DFT results

Na2CdGe2S6 [Cc] | vdW-DF2 | lattice constant a: 7.413 Å | lattice constant b: 12.982 Å | lattice constant c: 12.030 Å | cell angle β: 97.87 degrees
ilmenite-type NaBiO3 | DFT-PBEsol | lattice constant a: 5.599 Å | lattice constant c: 16.019 Å; vs observed: a = 5.56, c = 16.02 Å (diffraction)
cyanospinel K2Zn(CN)4 | HSE06+D3 | lattice constant a: 12.446 Å; vs observed: a = 12.54 Å (spinel)
geikielite (MgTiO3) [R-3] | DFT-r2SCAN | lattice constant a: 5.062 Å | lattice constant c: 13.903 Å; vs observed: a = 5.054, c = 13.898 Å (ilmenite, ceramic, hexagonal setting, X-ray diffraction)
monoclinic Al1 O8 Te2 V1 [P21/c] | MS2 | lattice constant a: 7.964 Å | lattice constant b: 4.826 Å | lattice constant c: 17.600 Å | cell angle β: 112.80 degrees; vs observed: a = 7.935 Å (298 K, X-ray diffraction, on the paper's own axes)
gillespite I (BaFeSi4O10) | vdW-DF3-opt2 | lattice constant a: 7.544 Å | lattice constant c: 16.193 Å; vs observed: a = 7.495, c = 16.05 Å (gillespite, X-ray diffraction)
monoclinic Ge1 In2 Li2 S6 [Cc] | B3LYP | lattice constant a: 12.536 Å | lattice constant b: 7.309 Å | lattice constant c: 12.481 Å | cell angle β: 109.85 degrees; vs observed: a = 12.165, b = 7.084, c = 12.131 Å (single crystal, 296 K, single-crystal diffraction, on the paper's own axes)
rhombohedral Li2MoO4 (lithium molybdenum oxide) [R-3] | rev-vdW-DF2 | lattice constant a: 14.380 Å | lattice constant c: 9.599 Å; vs observed: a = 14.318, c = 9.576 Å (150 K, diffraction)
demicheleite-(Br) (BiSBr) [Pnma] | vdW-DF2 | lattice constant a: 8.710 Å | lattice constant b: 4.239 Å | lattice constant c: 10.247 Å; vs observed: a = 8.155, b = 4.064, c = 9.86 Å (powder X-ray diffraction, on the paper's own axes)
La3LuSe6 [Pnnm] | revPBE | lattice constant a: 14.898 Å | lattice constant b: 17.937 Å | lattice constant c: 4.222 Å; vs observed: a = 14.62, b = 17.574, c = 4.154 Å (193 K, diffraction, on the paper's own axes)
ErPdSb [F-43m] | r²SCAN+D3 | lattice constant a: 6.482 Å; vs observed: a = 6.472 Å (single crystal, single-crystal X-ray diffraction)
rhombohedral As1 Sb1 [R3m] | revPBE | lattice constant a: 4.112 Å | lattice constant c: 11.408 Å; vs observed: a = 4.066, c = 10.889 Å (single crystal, 295 K, single-crystal X-ray diffraction)